Task: estimate the HSE06 result for BaInSb [P3m1].
Answer: calculated E_g^dir 0.840 eV and reciprocal of the direction-averaged inverse hole effective mass 0.211 m_e

Task: estimate the GGA-PBEsol result for SrAu2GaSn [I-4m2].
Answer: frequency of the lowest Γ-point optical mode (negative values denote imaginary frequencies) 43.36 cm^-1, phonon resistivity ρ_ph perpendicular to c at T = 300 K 17.72 μΩ cm, phonon resistivity ρ_ph parallel to c at T = 300 K 32.80 μΩ cm, e-ph coupling constant 0.616 and electronic mean free path ℓ at 300 K 6.327 nm

Task: estimate the GGA-PBEsol result for BaRaCaTeO6 [F-43m].
Answer: ΔH_f -2.49 eV per atom

Q: What does HSE06 give for Ca2AuO2Br [R-3m] (remark: without LO-TO splitting)?
A: The maximum zone-center phonon frequency (no LO-TO splitting) is 609 cm^-1.

Q: What does HSE06+BSE give for anatase (titanium dioxide) (+0.5% uniaxial strain along [110])?
A: The binding energy of the lowest Q = 0 exciton is 0.358 eV, the E_opt (first bright exciton) is 3.598 eV and the BSE refractive index at 589 nm is 2.579.
Experimentally, TiO2 (I41/amd) has an exciton binding of 0.18 eV (for the direct exciton, relative to the direct gap, at 20 K, by photoemission and ellipsometry, on an n-doped single crystal). Experimentally, unstrained TiO2 (anatase, I41/amd) has a refractive index of 2.5 (visible light, approximate average value).

Task: estimate the r²SCAN result for ordered ZnS0.5Se0.25Te0.25 [Pm] (+1.6% uniaxial strain along [100]).
Answer: ε_s 9.5

Task: estimate the r²SCAN result for RbLaIn2Cl6 [R3] (+1.6% biaxial strain in the (10-10) plane, other dimensions held).
Answer: mean nearest-neighbour distance 2.899 Å, shortest bond length from La to its first coordination sphere 2.784 Å and d_max from La to its first coordination shell 2.837 Å

Task: estimate the MS2 result for YRhCuSi2 [I-4m2] (on the lattice of YAuCuSi2).
Answer: calculated band gap E_g 0.00 eV

Q: What does GGA-PBEsol give for PtB2 [Pmmn]?
A: The ΔH_f is 0.15 eV per atom.

Q: What does PET-OMAD-S (machine-learned potential) give for ordered AlAs0.25Sb0.75 [P3m1]?
A: The elastic stiffness constant C44 is 24.89 GPa, the Poisson's ratio from the Hill-averaged bulk and shear moduli is 0.272, the calculated Vickers hardness (empirical relation) is 4.404 GPa, the longitudinal acoustic velocity (polycrystalline average) is 4.744 km s⁻¹, the transverse elastic wave velocity in the polycrystal is 2.655 km s⁻¹ and the Debye temperature Θ_D from the average sound velocity is 291.5 K.

Task: estimate the PBEsol0 result for Ni2As2O7 [C2/m] (at 15 GPa).
Answer: calculated band gap E_g 5.36 eV

Task: estimate the HSE06 result for ordered Mg0.5Zn0.5S0.25Se0.75 [P3m1] (+2% uniaxial strain along [11-20], other dimensions held).
Answer: calculated band gap E_g 2.59 eV

Q: What does GGA-PBEsol give for SnCSi [P-3m1]?
A: The elastic stiffness constant C33 is 240.2 GPa, the elastic stiffness constant C44 is 51.05 GPa, the Poisson's ratio from the Hill-averaged bulk and shear moduli is 0.261, the longitudinal acoustic velocity (polycrystalline average) is 6.058 km s⁻¹, the transverse elastic wave velocity in the polycrystal is 3.447 km s⁻¹ and the Debye temperature Θ_D from the average sound velocity is 441.6 K.

Q: What does BEEF-vdW give for VNiSi [Imma] (on the lattice of NbNiSi)?
A: The near-Fermi-level density of states (DOS, window half-width ≈ 0.2 eV) is 0.966 states/eV per atom.

Task: estimate the AM05 result for TiTaWRu [P4mm].
Answer: near-Fermi-level density of states (DOS, window half-width ≈ 0.2 eV) 0.602 states/eV per atom and average electron speed at the Fermi level 4.564 10⁵ m/s

Q: What does AK13 give for K2SrTa2O7 [I4/mmm] (at 6 GPa)?
A: The calculated band gap E_g is 2.79 eV.
Experimentally, K2SrTa2O7 (I4/mmm) has an optical gap of 3.8 eV (roughly, at an unstated temperature, by diffuse reflectance, on a powder).

Task: estimate the r2SCAN+D3(BJ) result for Ca2SrHf2O7 [I4/mmm].
Answer: ΔH_f -3.53 eV per atom

Task: estimate the GGA-PBEsol result for ordered Ga0.5Al0.25In0.25As0.75Sb0.25 [Cm] (-1% biaxial strain in the (100) plane) (remark: without LO-TO splitting).
Answer: maximum zone-center phonon frequency (no LO-TO splitting) 362 cm^-1

Q: What does r²SCAN give for ZrAu [P4/nmm]?
A: The Debye temperature Θ_D from the average sound velocity is 275.8 K.

Task: estimate the B1WC result for Rb2LiRhF6 [Fm-3m] (remark: without LO-TO splitting).
Answer: maximum zone-center phonon frequency (no LO-TO splitting) 543 cm^-1

Q: What does HSE06 give for RbKAuP [P2_1/m]?
A: The calculated E_g^dir is 1.482 eV.

Q: What does PET-OMAD-S (machine-learned potential) give for Sc2InAlN4 [R-3m]?
A: The ΔH_f is -1.27 eV per atom.

Task: estimate the optB86b-vdW result for Pb2ZnSnS4 [Pmm2] (remark: doubtful: it includes the strain energy of another functional's geometry).
Answer: ΔH_f -0.58 eV per atom

Task: estimate the r²SCAN result for TiCu2Si [F-43m].
Answer: near-Fermi-level density of states (DOS, window half-width ≈ 0.2 eV) 0.542 states/eV per atom, average electron speed at the Fermi level 3.475 10⁵ m/s, Drude plasma energy ħω_p averaged over directions 3.979 eV and ρ_0λ averaged over transport directions 13.33 10⁻¹⁶ Ω m²